First-principles data

At the GGA-PBEsol level, S_{C} in rocksalt HfC (#225) (1 of 27 replaced) shows an electronic DOS in a window of about ±0.4 eV centered on the Fermi energy of 0.159 states/eV per atom. At the revPBE level, ZnF2 (Fm-3m) shows a volume of 11 Å³/atom. As measured, ZnF2 (P42/mnm) has a volume of 11.55 Å³/atom (diffraction). According to GGA-PBEsol, the (110) facet of KAlTi2O6 (potassium aluminum titanium oxide) (#38) (4.3 Å thin film) has an ionization energy of 6.3 eV. At the r²SCANh level, the (010) surface of TlVO3 (Pbcm) (16.4 Å film) shows a computed direct band gap of 3.690 eV. At the rev-vdW-DF2 level, the (11-20) surface of Al5PAs4 (R3m) (8.0 Å film) shows an ionization energy of 5.6 eV. At the GGA-PBEsol level, Va_{In}⁰ in zincblende InAs (#216) (32-atom simulation cell) shows an average outward relaxation of the first-neighbor shell around the defect of -0.408 Å and a largest displacement magnitude among host-lattice atoms of 0.408 Å. At the GGA-PBEsol level, the (100) facet of TiRuO4 (titanium ruthenium oxide) (#65) (6.5 Å thin film) shows a work function Φ of 5.7 eV. According to RPBE, Ba3CdInSb4 (barium cadmium indium antimonide) (#8) (remark: doubtful: the cell and its end members may not have kept one structure) has a ΔH_mix relative to Ba3Cd2Sb4 (C2/m) and Ba3In2Sb4 (C2/m) of 6.257 meV/atom.